First-principles data

| crystal | space group | system | experiment | functional | remark | result |
|---|---|---|---|---|---|---|
| SnZnO2 | P21/m | - | - | SevenNet-l3i5+D3(BJ) (machine-learned potential) | - | V/N 14.7 Å³ per atom |
| Ba2ScBiO6 (barium scandium bismuth oxide) | P4/mmm | - | - | PBE | - | theoretical density 6.701 g cm⁻³; mean nearest-neighbour (NN) spacing 2.271 Å; lattice parameter along the a axis 4.265 Å; c-axis lattice parameter 8.509 Å; avg. NN distance at the Bi site (6 neighbors) 2.119 Å |
| As2LuPZn3 | P-6m2 | -0.5% strain applied along the [0001] axis | - | LDA | doubtful | harmonic average of the effective mass of holes over crystal directions 0.242 m₀ |
| SrZn2Ge2 (strontium zinc germanide) | I4/mmm | - | - | PBE | - | density of states N(E) averaged over approximately EF ± 0.2 eV 0.241 states/eV per atom |
| AlAs2In3N2 | Pm | -0.75% strain applied along the [100] axis | - | PBEsol | - | density of states N(E) averaged over approximately EF ± 0.2 eV 0.123 states/eV per atom; E(ε) − E(0) 0.149 meV atom⁻¹; uniaxial normal stress (compression negative) -0.320 GPa |
| AsGePZn | I212121 | +2% strain applied along the [010] axis | - | PBE | - | E(ε) − E(0) 2.110 meV atom⁻¹; uniaxial normal stress (compression negative) 1.594 GPa |
| La-Al compound LaAl4 | I4/mmm | - | - | r2SCAN | - | calculated E_gap 0.00 eV |
| hcp Zn | P63/mmc | - | - | r2SCAN | doubtful | density of states N(E) averaged over approximately EF ± 0.2 eV 0.171 states/eV per atom; average Fermi velocity 15.58 10⁵ m/s |
| GeSb2Se4 | - | two-dimensional (2D) nanosheet | - | revTPSS | - | E_f -0.24 eV per atom |
| Hf2Nb2VC5 (hafnium niobium vanadium carbide) | R3m | at a pressure of 4.5 GPa | - | PBEsol | - | volumetric strain -1.487 % |
| WMoTe4 (tungsten molybdenum telluride) | P-3m1 | - | - | HSE06@PBE | - | calculated E_gap 1.11 eV |
| Zn3Sb2 (zinc antimonide) | P42/nmc | - | - | SevenNet-0 (machine-learned potential) | - | V/N 26.2 Å³ per atom |
| ScInAl2O6 (scandium indium aluminum oxide) | Cm | - | - | PBE | - | calculated E_gap 3.49 eV |
| BrMn2P | P3m1 | - | - | PET-OMat-S (machine-learned potential) | not the ground state; doubtful: it relaxed to a cell whose proportions differ from the given one's by over 8%; without LO-TO splitting | highest phonon wavenumber at q = 0 (without LO–TO splitting) 331 1/cm |
| simple cubic Sn | - | - | Sn (I41/amd): volume 27.06 Å³/atom (298 K, diffraction) | PET-OMat-S (machine-learned potential) | - | V/N 29.4 Å³ per atom |
| B1 BrRb | - | - | a = 6.86 Å, density 3.35 g/cm³ (cubic, 298 K) | r2SCAN | - | lattice parameter along the a axis 6.927 Å; theoretical density 3.305 g cm⁻³; mean nearest-neighbour (NN) spacing 3.463 Å; shortest Br–neighbor distance in the first coordination shell 3.463 Å; longest Br bond length in the first coordination shell 3.463 Å |